First-principles data

crystal & symmetry & case & expt. & theory & remark & result \\
\hline
Sn6C5Ge & P3m1, no. 156 & - & - & PBE & - & mean density of states in a window of roughly ±0.4 eV centred on E_F 0.159 states/eV per atom \\
TiPtTe4 & P2/m, no. 10 & - & - & SevenNet-l3i5 (machine-learned potential) & doubtful: it includes the strain energy of another functional's geometry & formation energy from the elements -0.5 eV/atom \\
Ga4AlP3As2 & Cm & - & - & PET-OMAD-S (machine-learned potential) & without LO-TO splitting & ω_max(Γ) 423 cm-1 \\
beta-MoGe2 & I4/mmm & +1% biaxial strain in the (001) plane, other dimensions held & - & PBEsol & - & frequency of the lowest Γ-point optical mode (negative values denote imaginary frequencies) 184.7 cm-1 \\
Ti3TaAl8 & Imm2, no. 44 & -1% isotropic strain within the (010) plane & - & PET-OMat-S (machine-learned potential) & - & cell volume per atom 16 Å3/atom \\
β-InSe & P63/mmc & - & band gap = 1.34 eV (as the energy of the lowest free exciton, at 17 K, by optical absorption, on a single crystal) & HSE06 & - & calculated minimum direct energy gap 1.125 eV \\
TaAs & I4_1md, no. 109 & - & - & PBE & - & cell volume per atom 18 Å3/atom \\
In2AlN3 & P-3m1, no. 164 & +2.4% axial strain along [11-20] at fixed cross-section & - & HSE06@PBE & - & calculated energy band gap 1.7 eV \\
HgI & Pm-3m, no. 221 & - & - & rSCAN & - & mean density of states in a window of roughly ±0.2 eV centred on E_F 0.331 states/eV per atom; avg. Fermi velocity v_F 8.624 10⁵ m/s \\
TaGe & P6_3/mmc, no. 194 & 4 GPa, wurtzite starting geometry & - & PBEsol & - & mean density of states in a window of roughly ±0.2 eV centred on E_F 0.767 states/eV per atom; avg. Fermi velocity v_F 4.260 10⁵ m/s; enthalpy relative to the zinc-blende phase -762.8 meV atom⁻¹ \\
ordered Ta0.5Nb0.5N & Pmm2, no. 25 & P = 1.5 GPa & - & PBEsol & - & unit-cell parameter a 2.860 Å; lattice constant b 2.925 Å; lattice parameter c 5.064 Å; density 11.83 g/cm³; mean nearest-neighbor separation 2.204 Å; minimum first-shell distance around N 2.196 Å \\
Ni3Pd & Fm-3m, no. 225 & P = 2 GPa & - & MACE-MPA-0 (machine-learned potential) & - & frequency of the lowest Γ-point optical mode (negative values denote imaginary frequencies) 162.6 cm-1 \\